PtNi in No. 166, at 1.5 GPa
functional: PBE
density of states N(E) averaged over approximately E<sub>F</sub> ± 0.2 eV: 1.412 states/eV per atom
Fermi velocity averaged over the Fermi surface: 3.404 10⁵ m/s
degree of spin polarisation around E<sub>F</sub>: -63.24 %
highest spin magnetic moment among all atomic sites: 0.789 Bohr magnetons
measured: Ni0.5Pt0.5 (alloy, Fm-3m) at ambient pressure: ordered moment 0.28 μB (for Ni, magnetic diffuse neutron scattering)

Cu<sub>2</sub>LaSi<sub>2</sub> in No. 139, +1.5% uniaxial strain along [110]
functional: PBE
density of states N(E) averaged over approximately E<sub>F</sub> ± 0.2 eV: 0.294 states/eV per atom